DFT results

Q: What does PBEsol give for cubic NpS in Fm-3m, cubic (+1.6% biaxial strain in the (001) plane)?
A: The volume is 20 Å³/atom.

Task: estimate the r2SCAN result for tetragonal Pd7Al in I4/mmm, tetragonal (-1.6% biaxial strain in the (001) plane).
Answer: volume 15 Å³/atom

Q: What does r2SCAN give for orthorhombic V3NbW2Ag2 in Pmm2, orthorhombic (at 3 GPa)?
A: The volume is 15 Å³/atom.

Task: estimate the r2SCAN result for Zr2NiGeSi in C2/m (-2.4% biaxial strain in the (001) plane).
Answer: volume 16 Å³/atom

Task: estimate the r2SCAN result for monoclinic ZrW2MoC4 in C2/m, monoclinic.
Answer: volume 11 Å³/atom

Task: estimate the BEEF-vdW result for KPtAu3C6N6 in P312.
Answer: volume 20 Å³/atom

Q: What does r2SCAN+D3(BJ) give for trigonal TaRe2Se4Te2 in P3m1, trigonal?
A: The volume is 24 Å³/atom.

Task: estimate the PET-OMat-S (machine-learned potential) result for CuAu-ordered CuInS2 in P-4m2, tetragonal (-0.5% uniaxial strain along [110]).
Answer: volume 22 Å³/atom
As measured, unstrained CuInS2 (I-42d) has a volume of 21.20 Å³/atom (diffraction).

Task: estimate the r2SCAN result for tetragonal Ti3MnPd4 in P4/mmm, tetragonal (-0.8% biaxial strain in the (001) plane).
Answer: volume 15 Å³/atom

Task: estimate the MACE-MPA-0 (machine-learned potential) result for trigonal Zr2MoSiC4 in P3m1, trigonal.
Answer: volume 14 Å³/atom

Q: What does r2SCAN+rVV10 give for C4H16Cl6N2Pt in Immm (-2.4% uniaxial strain along [100])?
A: The volume is 13 Å³/atom.

Task: estimate the PET-OMAD-S (machine-learned potential) result for orthorhombic ordered Mg0.25Cd0.75Se0.75Te0.25 in Pmm2, orthorhombic.
Answer: volume 23 Å³/atom